Simulation summary

Calculations on F–Si(O)(O)–CH2–Si–CH3 dimers under +1% strain with PBE yield a strain and crowding energy E_strain+crowding of 0.99 eV per dimer. Calculations on TlBF4 (#62) with HSE06 yield a calculated minimum direct band gap of 6.85 eV. Calculations on Mg2Pt2SnSi (#11) with r2SCAN yield a magnetization M of 0.00 Bohr magnetons per atom. Calculations on ZnIr2Se4 (C2/m) with HSE06 yield a calculated bandgap energy of 0.56 eV. Calculations on Hg2PCl2 (C2/m) with r2SCAN+rVV10 (remark: without LO-TO splitting) yield a top zone-centre optical mode of 477 cm^-1. With PBE, we obtain for Ni2Pt6Al (#162) a magnetization M of 0.00 Bohr magnetons per atom. Calculations on an isolated Sn atom in bulk Cu at a temperature of 345 °C with PBEsol energies in the five-frequency model yield an activation energy for solute diffusion of 1.79 eV. Calculations on Tl7Sm6InSe14 (R-3) with r2SCAN+rVV10 yield an E_form of -1.45 eV atom⁻¹. Calculations on CoAuO2 (R-3m) with r2SCAN yield a magnetization M of 0.00 Bohr magnetons per atom. Calculations on TiP-type HfAs with r2SCAN yield a magnetization M of 0.00 Bohr magnetons per atom. Calculations on β-CsPbBr3 with r2SCAN+rVV10 yield a calculated bandgap energy of 2.10 eV. With r2SCAN, we obtain for Li2Ca3S4 (#166) a magnetization M of 0.00 Bohr magnetons per atom. Calculations on TlAs4O6Br (#191) with vdW-DF3-opt2 yield a mean atomic volume of 18.4 Å^3/atom. Calculations on Be-doped CuGaS2 (10^19.3 cm⁻³) grown at 925 °C with an anion share of 1 and a Cu share of 1 with HSE (33% exact exchange) yield an acceptor energy level of 0.0851 eV. With r2SCAN+rVV10, we obtain for InAlF6 (#148) a DOS effective mass of electrons m_de of 0.60 m0, an effective electron mass m_n* in the direction of lowest mass of 0.57 m0, a largest principal value of the conduction-band effective mass tensor of 0.62 m0, a m*_DOS,h of 13.06 m0, a lowest hole effective mass in any crystal direction of 6.20 m0 and a largest principal effective mass of holes of 6.88 m0. Calculations on CsLaBe4N4 (P4/nbm) with r2SCAN+rVV10 yield a mean atomic volume of 13.7 Å^3/atom. With our DFT code (PBEsol), we obtain for InP: the InP(110) surface with 1 Cl, 1 S and 2 H added, structure 4789b2 an energy relative to the starting structure of -0.26 eV. With r2SCAN+rVV10, we obtain for CuIn5Se8 (P-42m) a magnetization M of 0.00 Bohr magnetons per atom. Calculations on CsCaRh4Ge4 (#123) with r2SCAN yield a density ρ of 6.76 g/cm³, a decomposition energy (negative if stable) of -8 meV/atom, a cohesive energy of 4.69 eV atom⁻¹ and a DOS(E_F) of 0.34 per eV per atom. With r2SCAN, we obtain for HfO2: monoclinic HfO2 with 1 Ag, 1 C, 1 O and 1 H added, in charge state +2, structure 9c5c06 an energy relative to the starting structure of -0.15 eV. Calculations on a solid solution of 20 mol% GaAs in GaP, Be-doped at a level of 10^16.4 cm⁻³, grown under hydrogen (10^−1.5 bar, 725 °C, anion share 0) and thermally annealed at 375 °C with VASP (PBEsol with hybrid band edges) yield a log10 of the hole concentration in cm⁻³ of 16.39 and a supersaturation of the dopant of -0.853 eV. Calculations on TaRe2Si2 (I4/mmm) with a learned potential, on a structure that the potential relaxed and DFT didn't yield a V_MLIP (MLIP-relaxed geometry, not DFT-relaxed) of 14.15 Å^3/atom, an energy of formation ΔE_f from a machine-learned interatomic potential at the geometry optimized with that potential rather than DFT of -0.402 eV atom⁻¹ and a ML-potential decomposition energy (negative if stable, structure relaxed by the potential and not by DFT) of 30 meV/atom. Experiment gives BaMg2Pb2 (CaBe2Ge2 type, P4/nmm) a density of 6.5 g/cm³ (measured density). Calculations on BaMg2Pb2 (#139) with r2SCAN yield a density ρ of 6.40 g/cm³, a decomposition energy (negative if stable) of 10 meV/atom, a cohesive energy of 2.72 eV atom⁻¹ and a DOS(E_F) of 0.37 per eV per atom. With r2SCAN+rVV10, we obtain for the (101) surface of ThNiSi (I41md) (no spin) a surface energy γ of 1.98 J/m². With r2SCAN, we obtain for ScGaO3 (P63/mmc) a high-frequency dielectric constant of 4.12, a lowest optical phonon frequency at Γ of 115 cm^-1 and an ω_max(Γ) with LO–TO splitting of 720 cm^-1. With r2SCAN+rVV10, we obtain for BaYb4Si5 (#63) an E_form of -0.69 eV atom⁻¹. Measurements on Ca2PI (R-3m) find a volume of 29.75 Å³/atom (diffraction). With r2SCAN+rVV10, we obtain for Ca2PI (#166) a mean atomic volume of 29.2 Å^3/atom. With VASP (r2SCAN), we obtain for GaP with 2×10¹⁶ cm⁻³ Mg at +0.3% strain (remark: the next with an even envelope) an energy gap to the next level of 17.0 meV. With HSE06, with the vacuum from r2SCAN+rVV10, we obtain for the (001) face of alpha-ZrNI (#59) a HSE06 depth of the valence band maximum below the vacuum level of 6.42 eV and a depth of the HSE06 conduction band edge below the vacuum level at the most stable surface of 4.23 eV. Calculations on annealed B-doped Si (B content 10^18 cm⁻³, growth temperature 650 °C, hydrogen pressure during growth 10^−2 bar, annealing temperature 375 °C) with VASP (PBEsol with hybrid band edges) yield a log10 of the hole concentration in cm⁻³ of 17.95, an acceptor energy level of 0.0274 eV, a log10 of the solid solubility limit in atoms/cm³ of 18.58 and a supersaturation of the dopant of -0.190 eV. Calculations on the (0001) surface of Ni3Pd2Sb6 (P-3m1) with learned potential, on a structure that it relaxed and DFT didn't yield a ΔE_ads of C* (MLFF energy, MLFF-optimised geometry) of 4.25 eV, an adsorption energy E_ads of CH3 (structure optimized and energy computed with a machine-learning interatomic potential) of 0.59 eV and an adsorption energy difference E_ads(C) − E_ads(CH3) from MLIP relaxations of 3.66 eV. With r2SCAN, we obtain for Sc3Co2In4 (#174) (remark: the magnetic order is undecided) a magnetization M of 0.07 Bohr magnetons per atom.